{"compound": "ZrZn2Si", "space_group": "P4/mmm", "method": "DFT (PBEsol)", "density of states within about 0.2 eV of the Fermi level [states/eV per atom]": 0.271, "mean Fermi velocity [10⁵ m/s]": 7.899, "shear modulus (Hill average) [GPa]": 73.71, "Young's modulus (Hill average) [GPa]": 184.2, "elastic constant C11 [GPa]": 224.7, "elastic constant C12 [GPa]": 83.67}
{"compound": "MgGeS2", "space_group": "P63mc", "method": "HSE06 hybrid DFT", "computed band gap [eV]": 2.0}
{"compound": "HgSnS2", "space_group": "P63mc", "method": "r2SCAN+rVV10", "density [g/cm³]": 6.117, "mean distance to the nearest neighbour [Å]": 2.594, "lattice constant a [Å]": 3.988, "lattice constant c [Å]": 15.11, "mean distance from the Hg site to its 4 nearest neighbours [Å]": 2.555}
{"compound": "BaPbW2O8", "space_group": "I-4m2", "method": "DFT (PBEsol)", "computed smallest direct gap [eV]": 4.467}
{"compound": "AgCsC2", "space_group": "C2/m, #12", "method": "r2SCAN meta-GGA", "lattice constant a [Å]": 6.783, "lattice constant b [Å]": 6.783, "lattice constant c [Å]": 5.291, "density [g/cm³]": 3.612, "mean distance to the nearest neighbour [Å]": 1.988, "mean distance from Cs to its 8 nearest neighbours [Å]": 3.448}
{"compound": "Al2RuTi", "space_group": "F-43m, #216", "method": "PET-MAD-S 1.6 (machine-learned potential)", "shear modulus (Hill average) [GPa]": 60.15, "Young's modulus (Hill average) [GPa]": 160.8, "elastic constant C11 [GPa]": 196.6, "elastic constant C12 [GPa]": 147.7, "elastic constant C44 [GPa]": 108.2, "Poisson's ratio (Hill average)": 0.337}
{"compound": "AlB2-type scandium diboride", "method": "HSE06 hybrid DFT", "density of states within about 0.4 eV of the Fermi level [states/eV per atom]": 0.214}
{"compound": "Ti3In", "space_group": "I4/mmm", "system": "+1% uniaxial strain along [001]", "method": "HSE06 hybrid DFT", "remark": "without LO-TO splitting", "highest zone-center phonon [cm-1]": 285}
{"compound": "Sn2TiSe4S2", "space_group": "C2/m", "method": "r2SCAN+D3(BJ)", "volume [Å³/atom]": 24}
{"compound": "PbTlYI6", "space_group": "P312, #149", "method": "HSE06 hybrid DFT", "remark": "without LO-TO splitting", "highest zone-center phonon [cm-1]": 156}
{"compound": "Al2GaInSb4", "space_group": "Cm, #8", "method": "PET-OMAD-S (machine-learned potential)", "shear modulus (Hill average) [GPa]": 25.49, "Young's modulus (Hill average) [GPa]": 65.03, "highest zone-centre vibration of the computed cell [cm⁻¹]": 310.0, "Poisson's ratio (Hill average)": 0.276, "Vickers hardness (empirical estimate) [GPa]": 3.849, "longitudinal speed of sound in a polycrystal [km/s]": 4.064}
{"compound": "Al2Ga2N3As", "space_group": "Cm", "method": "DFT-LDA", "volume [Å³/atom]": 13}
{"compound": "Sn4SSe2Te", "space_group": "P4mm, #99", "method": "r2SCAN meta-GGA", "remark": "without LO-TO splitting", "highest zone-center phonon [cm-1]": 218}
{"compound": "SrRuTeO6", "space_group": "P312", "system": "-1.6% uniaxial strain along [0001]", "method": "HSE06 hybrid DFT", "lattice constant a [Å]": 5.231, "lattice constant c [Å]": 5.295, "density [g/cm³]": 5.455, "mean distance to the nearest neighbour [Å]": 2.002, "shortest distance from Ru to its first shell of neighbours [Å]": 1.985, "longest distance from Ru to its first shell of neighbours [Å]": 1.985}
{"compound": "Sn4Ni3", "space_group": "C2/m, #12", "system": "at 20 GPa", "method": "DFT (PBEsol)", "volume [Å³/atom]": 15, "measured": "Sn4Ni3 (C2/m) at ambient pressure: volume = 17.86 Å³/atom (diffraction)"}
{"compound": "NbLaBa2O6", "space_group": "C2/m, #12", "method": "vdW-DF-C09", "computed band gap [eV]": 3.0}
{"compound": "Zn2Cd4Se5Te", "space_group": "P3m1, #156", "system": "at 2 GPa", "method": "PET-OMat-S (machine-learned potential)", "volume [Å³/atom]": 28}
{"compound": "Sn2Cu", "space_group": "Fm-3m, #225", "method": "r2SCAN meta-GGA", "remark": "without LO-TO splitting", "highest zone-center phonon [cm-1]": 130}
{"compound": "In5P2As2Sb", "space_group": "Cm, #8", "system": "ε_[100] = +0.8%, uniaxial", "method": "DFT (PBEsol)", "energy relative to the unstrained cell [meV/atom]": 0.479, "uniaxial stress, positive in tension [GPa]": 0.682}
{"compound": "Zr3HfP2", "space_group": "I4mm, #107", "method": "MACE-MPA-0 (machine-learned potential)", "lowest optical phonon at the zone centre (negative if imaginary) [cm⁻¹]": 96.53}
{"compound": "Ti2Ba3Se6", "space_group": "I4/mmm, #139", "method": "HSE06 hybrid DFT", "remark": "doubtful: the run may have ended in a false, metastable or unconverged electronic or spin state", "magnetic moment [μB/atom]": 0.1}
{"compound": "Cr2WTa", "space_group": "Fm-3m, #225", "method": "r2SCAN meta-GGA", "density of states within about 0.2 eV of the Fermi level [states/eV per atom]": 0.591, "mean Fermi velocity [10⁵ m/s]": 5.017, "shear modulus (Hill average) [GPa]": 107.5, "Young's modulus (Hill average) [GPa]": 284.8, "elastic constant C11 [GPa]": 482.7, "elastic constant C12 [GPa]": 163.6}
{"compound": "NaAu2AlF6", "space_group": "R-3", "method": "DFT (PBEsol)", "remark": "without LO-TO splitting", "highest zone-center phonon [cm-1]": 534}
{"compound": "ZnPdLaCa", "space_group": "F-43m, #216", "method": "HSE06 hybrid DFT", "density of states within about 0.2 eV of the Fermi level [states/eV per atom]": 0.706, "mean Fermi velocity [10⁵ m/s]": 5.017, "shear modulus (Hill average) [GPa]": 20.80, "Young's modulus (Hill average) [GPa]": 54.98, "elastic constant C11 [GPa]": 77.50, "elastic constant C12 [GPa]": 38.18}
{"compound": "Sr2IrPtN2", "space_group": "Pmmm", "method": "HSE06 hybrid DFT", "computed band gap [eV]": 0.0}
{"compound": "B33 TiNi", "space_group": "Cmcm, #63", "system": "under biaxial strain of -0.5% in the (001) plane", "method": "r2SCAN meta-GGA", "volume [Å³/atom]": 13, "measured": "unstrained TiNi (P21/m): volume = 13.70 Å³/atom (diffraction)"}
{"compound": "RbK2ScCl6", "space_group": "R-3", "system": "+1% uniaxial strain along [11-20]", "method": "HSE06 hybrid DFT", "computed smallest direct gap [eV]": 5.903}
{"compound": "Si3Ge", "space_group": "Fm-3m, #225", "system": "in the Ga3Ge lattice", "method": "HSE03", "computed band gap [eV]": 0.0}
{"compound": "R-diniobium pentoxide", "system": "sheared by +5.4% between the [010] and [001] axes", "method": "DFT (PBEsol)", "remark": "without LO-TO splitting", "highest zone-center phonon [cm-1]": 813, "measured": "unstrained Nb2O5 (N, C2/m): highest zone-centre phonon = 995 cm⁻¹ (298 K)"}
{"compound": "NbLaSr2O6", "space_group": "C2/m, #12", "method": "EV93", "remark": "doubtful", "electron effective mass [m_e]": 1.05}
{"compound": "Ag4S3O3", "space_group": "P1", "system": "at 2.5 GPa", "method": "DFT (PBEsol)", "volume [Å³/atom]": 15}
{"compound": "potassium cyanide", "space_group": "Pmmn, #59", "method": "PET-OMat-S (machine-learned potential)", "formation energy [eV/atom]": -0.4, "measured": "KCN (Fm-3m): formation enthalpy = -113 kJ/mol (298 K)"}